Calculated properties

## HfTiV₂O₈ (space group #21)
PBEsol results
formation energy: -2.8 eV atom⁻¹

## tetragonal barium titanate (space group #99)
PBE results
formation energy: -3.1 eV atom⁻¹
experiment: formation enthalpy -1659.8 kJ/mol (298 K)

## 8H-silicon carbide
PBEsol results
formation energy: -0.3 eV atom⁻¹
experiment: SiC (3C, F-43m): formation enthalpy -62.7 kJ/mol (298 K)

## GeZn₂O₃ (space group #186)
PBE results
formation energy: -1.2 eV atom⁻¹

## W3NbS7Se (space group P3m1)
PBE+D3(BJ) results
formation energy: -1.0 eV atom⁻¹

## FeGa₄ (space group #229)
LDA results
remark: doubtful
formation energy: -0.1 eV atom⁻¹

## Pb3NAs (space group Pnma)
PBEsol results
formation energy: 0.4 eV atom⁻¹

## AgCu₂Sn (space group #216)
revTPSS results
remark: doubtful: it includes the strain energy of another functional's geometry
formation energy: 0.1 eV atom⁻¹

## ScGaAl₂N₄ (space group #8)
PBEsol results
formation energy: -1.3 eV atom⁻¹

## Mo3Ru3P2 (space group Pm)
PBE results
remark: doubtful: it includes the strain energy of another functional's geometry
formation energy: -0.1 eV atom⁻¹

## ordered Al₀.₅In₀.₅N (space group #166)
r2SCAN results
remark: doubtful: it includes the strain energy of another functional's geometry
formation energy: -0.6 eV atom⁻¹

## Tm₂HfV₂Sb₆ (space group #59)
PBE results
formation energy: -0.5 eV atom⁻¹

## Cd3Mg3S5Se (space group Pmm2)
PBE results
remark: doubtful: it includes the strain energy of another functional's geometry
formation energy: -0.9 eV atom⁻¹

## Co₅Pt₂Cu (space group #156)
PBE results
remark: doubtful: it includes the strain energy of another functional's geometry
formation energy: 0.1 eV atom⁻¹

## HfZrTiO₆ (space group #156)
PBEsol results
formation energy: -3.3 eV atom⁻¹

## Mg₂Co₂OF₆ (space group #227)
PBE+U results
formation energy: -2.7 eV atom⁻¹

## ZrMnSi₂ (space group #71)
PBE results
formation energy: -0.7 eV atom⁻¹

## cubic PbHfO3 (space group Pm-3m)
PBEsol results
formation energy: -2.5 eV atom⁻¹

## Y₅Si₃Ge (space group #193)
revPBE results
remark: doubtful: it includes the strain energy of another functional's geometry
formation energy: -0.7 eV atom⁻¹

## GaIn3N4 (space group P3m1)
LDA results
formation energy: -0.3 eV atom⁻¹

## Ge₂Al₂Te₅ (space group #164)
r2SCAN results
remark: doubtful: it includes the strain energy of another functional's geometry
formation energy: -0.2 eV atom⁻¹

## Ti2CS2 (space group I4/mmm)
r²SCAN+D3(BJ) results
formation energy: -0.9 eV atom⁻¹

## L12 lanthanum tristannide
PET-MAD-S 1.6 (machine-learned potential) results
formation energy: -0.6 eV atom⁻¹
experiment: formation enthalpy -60.6 kcal/mol (AuCu3 type)

## PbTi₂SnS₆ (space group #123)
rev-vdW-DF2 results
remark: doubtful: it includes the strain energy of another functional's geometry
formation energy: -0.9 eV atom⁻¹

## ScGa₂AlO₆ (space group #146)
PBE results
remark: doubtful: it includes the strain energy of another functional's geometry
formation energy: -2.5 eV atom⁻¹

## ordered Zr₀.₅Hf₀.₅N (space group #123)
r2SCAN results
formation energy: -2.0 eV atom⁻¹

## La₂ScInO₆ (space group #14)
MACE-MPA-0 (machine-learned potential) results
formation energy: -3.2 eV atom⁻¹

## MgCu2 (space group I4/mmm)
PBE results
formation energy: -0.1 eV atom⁻¹
experiment: MgCu2 (Fd-3m): formation enthalpy -0.1316 eV/atom (calorimetry)

## AuAsO2 (space group R-3m)
PBEsol results
remark: doubtful
formation energy: -0.5 eV atom⁻¹

## PdZnAl (space group F-43m)
rSCAN results
formation energy: -0.4 eV atom⁻¹

## ZrGeSi2O8 (space group C2)
r2SCAN results
formation energy: -2.8 eV atom⁻¹

## RuCoNi₂Si₈ (space group #99)
r2SCAN results
remark: doubtful: it includes the strain energy of another functional's geometry
formation energy: -0.4 eV atom⁻¹